compound & space group & theory & remark & result & lab value \\
\hline
MnFe2CoB4 & Imm2 & r2SCAN & - & density 6.91 g/cm³; energy above competing phases 34 meV/atom; cohesive energy 5.55 eV/atom; states at Fermi level 0.38 per eV per atom & - \\
NaYIn2F6 & Fm-3m & PBE & - & net moment 0.0 μB/atom & - \\
plumbous oxide (PbO) & P4/nmm & r2SCAN+U & - & density 8.74 g/cm³ & density 9.3 g/cm³ (litharge (tetragonal)) \\
CsFeH3 & Pm-3m & r2SCAN & - & largest atomic moment 3.20 μB; magnetisation 0.00 T; size of the spin polarisation at Fermi level 0.0 %; lead of parallel spins over the best other order -488 meV per magnetic atom & - \\
CoF3 & I4/mcm & HSE06 & - & volume 14 Å³/atom & CoF3 (R-3c): volume 12.09 Å³/atom (diffraction) \\
Mg2Mn3CrO8 & C2/m & r2SCAN & - & largest atomic moment 3.25 μB; magnetisation 0.08 T; lead of parallel spins over the best other order -70 meV per magnetic atom & - \\
Al5C3N & P6_3mc & r2SCAN & - & energy of formation -0.5 eV/atom & - \\
NaPrTiO4 & P4/nmm & HSE06 & 4f levels left out & calculated band gap 4.3 eV & - \\
ZnAl2SiP4 & I-4 & r2SCAN & - & density 2.86 g/cm³; energy above competing phases 16 meV/atom; cohesive energy 3.92 eV/atom & - \\
VBO4 & I41/amd & r2SCAN & - & net moment 0.0 μB/atom & - \\
Na2Ga2SnS6 & I-42d & r2SCAN+rVV10 & - & energy of formation -0.9 eV/atom & - \\
CuCrCl4 & P4/mbm & r2SCAN+U & - & density 2.33 g/cm³; energy above competing phases 292 meV/atom & - \\